First-principles data

We ran SevenNet-l3i5 (machine-learned potential) on Fe2 Ni1 Pt1 in Pmmm (remark: doubtful: it relaxed to a cell whose proportions differ from the given one's by over 8%) and found that its atomic volume is 12.8 Å³ per atom.

When Mo1 Se4 Ti1 in P-6m2 is calculated with r²SCAN+D3(BJ), the atomic volume is 21.2 Å³ per atom.

When Cs2CdPbBr6 in Fm-3m is calculated with DFT-PBEsol, the atomic volume is 36.5 Å³ per atom.

We ran DFT-r2SCAN on S4 Se4 Sn2 W1 Zr1 in P2 (superlattice period 2 + 2) and found that its atomic volume is 25.2 Å³ per atom.

We ran MACE-MPA-0 (machine-learned potential) on Ni1 Pt1 Si2 in Pmc21 and found that its atomic volume is 13.7 Å³ per atom.

We ran DFT-r2SCAN on ordered NaTa0.5Nb0.5O3 in Pmm2 (superlattice period 1 + 1) and found that its atomic volume is 12.4 Å³ per atom.

When HfZrTi2Ge4 in Pmm2 (1 + 1 superlattice) is calculated with rev-vdW-DF2, the atomic volume is 17.9 Å³ per atom.

When Nb2AsP in Imm2 is calculated with rSCAN, the atomic volume is 16.7 Å³ per atom.

When Ru2IrCo in I4/mmm is calculated with MACE-MPA-0 (machine-learned potential), the atomic volume is 13.3 Å³ per atom.

We ran DFT-PBE on Lu1 Zr1 in P-3m1 (superlattice period 2 + 2) and found that its atomic volume is 25.9 Å³ per atom.

We ran PET-OMat-S (machine-learned potential) on FeNiGe in P63/mmc and found that its atomic volume is 12.1 Å³ per atom.

When Pt1 S2 Se1 Sn1 Te1 in Pm (superlattice period 2 + 2) is calculated with DFT-PBEsol, the atomic volume is 23.2 Å³ per atom.

When AgInTe2 in I-42d is calculated with DFT-r2SCAN, the atomic volume is 34.1 Å³ per atom. In experiments on AgInTe2 (I-42d), the volume is 33.02 Å³/atom (diffraction).

When ordered GaAlSe1.5S1.5 in P1 (superlattice period 1 + 1) is calculated with DFT-PBE, the atomic volume is 24.5 Å³ per atom.

When Cu2 Li2 S4 Ti1 in I-42m (superlattice period 1 + 1) is calculated with PET-OMAD-S (machine-learned potential), the atomic volume is 17.4 Å³ per atom.

When In1 Y2 in P63/mmc is calculated with DFT-PBE, the atomic volume is 28.4 Å³ per atom. When it is measured, the volume is 28.26 Å³/atom (diffraction).

We ran SevenNet-0 (machine-learned potential) on ordered Mg0.5Cd0.5O in P4/mmm and found that its atomic volume is 12.0 Å³ per atom.

When Mo6IrPt in Pm-3 (1 + 1 superlattice) is calculated with PET-MAD-S 1.6 (machine-learned potential), the atomic volume is 15.4 Å³ per atom.

When ordered Hf0.5Zr0.5STe in Pm is calculated with DFT (LDA), the atomic volume is 24.2 Å³ per atom.

When rock-salt zirconium nitride is calculated with MACE-MPA-0 (machine-learned potential), the atomic volume is 12.2 Å³ per atom. In experiments on it, the volume is 11.99 Å³/atom (diffraction).

We ran AM05 on Ag1 Au2 Na1 O2 in Cmme (superlattice period 1 + 1) and found that its atomic volume is 18.0 Å³ per atom.

We ran MACE-MPA-0 (machine-learned potential) on Al2 In2 N1 P1 Sb2 in P3m1 (superlattice period 2 + 2) and found that its atomic volume is 25.4 Å³ per atom.

When Ag1 Sn1 in R-3m is calculated with DFT-r2SCAN, the atomic volume is 21.8 Å³ per atom.

When infinite-layer SrCoO2 is calculated with DFT-PBE, the atomic volume is 13.3 Å³ per atom.